According to DFT (PBE), Sc3Al2N5 (110) (space group C2/m, #12) (11.6 Å film) has an ionization energy of 4.63 eV. According to DFT (LDA), beta-Si3N4 has a computed maximum bandgap in the neighbourhood of the Fermi energy of 4.055 eV and a computed E_gap (HOMO-LUMO) of 4.055 eV. When Si3N4 (amorphous) is measured, the band gap is 5.0 eV (298 K). According to DFT (PBEsol), the (110) surface of TaMn2Al (space group Fm-3m) (8.4 Å film) has an average nearest-neighbor distance of 2.525 angstrom, a film thickness measured between the outermost atomic centers of 6.424 angstrom and a closest atom–atom distance of 2.486 angstrom. At the r²SCAN+rVV10 level, Ni2Cu3 (100) (space group C2/m, #12) (3.6 Å film) shows a computed VBM–CBM gap of 0.00 eV. According to DFT (PBE), Pb5SSe4 (100) (space group Immm, #71) (8.7 Å film) has an E_vac − E_CBM of 3.66 eV. According to DFT (PBE), Va_N× in w-AlN (36-atom cell) (remark: doubtful) has a net spin magnetization integrated over the cell of 0.999 μ_B. At the LAK level, V2InC (space group P63/mmc, #194) (under +1.5% of biaxial strain in the (0001) plane (on the ordered crystal's own axes)) shows an electronic DOS in a window of about ±0.4 eV centered on the Fermi energy of 0.678 states/eV per atom. According to DFT (PBE), FeCo2 (0001) (space group P-3m1, #164) (6.1 Å film) has an electronic DOS in a window of about ±0.2 eV centered on the Fermi energy of 1.159 states/eV per atom, a spin polarization near E_F of -49.03 % and a largest on-site spin moment of 2.380 μ_B. At the PBE+D3(BJ) level, VOBr (space group Pmmn, #59) shows a volume per atom of 17.7 Å³ per atom. In experiments on it, the volume is 17.92 Å³/atom (diffraction). At the MACE-MPA-0 (machine-learned potential) level, CdZnO2 (11-20) (space group P3m1, #156) (6.8 Å film) shows a γ_surf of 0.61 J m-2. At the PET-MAD-S 1.6 (machine-learned potential) level, AlInPSb (space group Cm, #8) shows a formation energy of -0.33 eV/atom. According to r²SCAN+rVV10, Va_B× (site 1 of 5) in GaB5N5P (space group P3m1, #156) (48-atom cell) has an electronic DOS in a window of about ±0.4 eV centered on the Fermi energy of 0.038 states/eV per atom. According to r²SCAN+rVV10, ScAl2N3 (space group Cc, #9) has a computed VBM–CBM gap of 3.38 eV. At the AM05 level, MnNiTe2 (11-20) (space group R-3m, #166) (3.8 Å film) (remark: doubtful) shows an electronic DOS in a window of about ±0.2 eV centered on the Fermi energy of 0.793 states/eV per atom, a spin polarization near E_F of 81.63 % and a largest on-site spin moment of 4.006 μ_B. At the DFT (r2SCAN) level, a neutral H interstitial in half-Heusler LaPtBi (space group F-43m) (24-atom cell) shows a maximum atomic displacement in the host lattice of 0.135 angstrom. At the DFT (PBE) level, Va_Nb× in NbP (space group I41md, #109) (36-atom cell, P-rich) (remark: doubtful: it includes the strain energy of another functional's geometry) shows a defect formation energy of 2.28 eV.